First-principles data

With r2SCAN+rVV10, we obtain for LiGaO2 (lithium metagallate) in Pnma a bulk modulus of 168 GPa. With r2SCAN+rVV10, we obtain for Mg2ZnTe3 in Cc a bulk modulus of 43 GPa. With r2SCAN, we obtain for alpha-hafnium metal a bulk modulus of 111 GPa. In experiments on Hf (P63/mmc), the bulk modulus is 116.7 GPa (hcp (alpha), 300 K, high-pressure XRD). Calculations on NaTaTe2 in P63/mmc with r2SCAN+rVV10 yield a bulk modulus of 54 GPa. Calculations on IrPd7Bi2Sb6 in P-3m1 with r2SCAN yield a bulk modulus of 116 GPa. With LDA, we obtain for TiTaNbC3 in Imm2 a bulk modulus of 326 GPa. Calculations on AcRhSi3 in Cmmm with r2SCAN yield a bulk modulus of 107 GPa. With r2SCAN+rVV10, we obtain for B-ditantalum pentoxide a bulk modulus of 142 GPa.